TiVGe$_2$ (Pmmm), at 1.5 GPa; DFT-PBEsol; lattice constant a 3.489 Å; lattice constant b 3.741 Å; lattice constant c 4.478 Å; density 6.934 g/cm³; mean distance to the nearest neighbour 2.558 Å; shortest distance from Ge to its first shell of neighbours 2.558 Å
ordered Zn$_{0.5}$Hg$_{0.5}$S (P3m1); DFT-PBEsol (remark: without LO-TO splitting); highest zone-center phonon frequency 325 cm⁻¹
cubic zirconium oxide; rigid-ion Morse (force field); volume 11.0 Å³ per atom [expt.: volume = 10.99 Å³/atom (diffraction)]
InAu$_7$O$_4$ (C2/m), biaxial ε$_∥$ = +3%, (100) plane; PW91; theoretical band gap 0.48 eV
BaSrZr$_2$O$_6$ (Pmm2), uniaxial [100] strain of -3%; rigid-ion Morse (force field) (remark: doubtful); energy relative to the unstrained cell 16.87 meV/atom; uniaxial stress, positive in tension -13.06 GPa
VH (vanadium monohydride) (Fm$\bar{3}$m), lattice parameters set to NiH values; revPBE; density of states within about 0.2 eV of the Fermi level 0.711 states/eV per atom; mean Fermi velocity 3.426 10⁵ m/s
L12 Cu$_3$Ag (Pm$\bar{3}$m), biaxial ε$_∥$ = +1%, (001) plane; TPSS (remark: doubtful); mean Fermi velocity 8.641 10⁵ m/s
ordered NiSi$_{0.75}$Ge$_{0.25}$ (Pm), uniaxial [100] strain of +2%; PET-MAD-S 1.6 (machine-learned potential); energy relative to the unstrained cell 1.764 meV/atom; uniaxial stress, positive in tension 2.295 GPa
ordered Hf$_{0.5}$Zr$_{0.5}$Cl$_4$ (P2); PET-OMat-S+D3(BJ) (machine-learned potential); volume 27.5 Å³ per atom
ordered Sn$_{0.3}$Si$_{0.7}$ (R3m), biaxial ε$_∥$ = +0.75%, (0001) plane; TPSS; theoretical band gap 0.00 eV
elpasolite-type Cs$_2$AgInF$_6$; PBE0; theoretical band gap 4.79 eV
Au$_2$In$_6$Sn (P$\bar{3}$m1), biaxial ε$_∥$ = +2.4%, (0001) plane; SevenNet-0 (machine-learned potential); energy relative to the unstrained cell 2.706 meV/atom; mean in-plane stress, positive in tension 0.690 GPa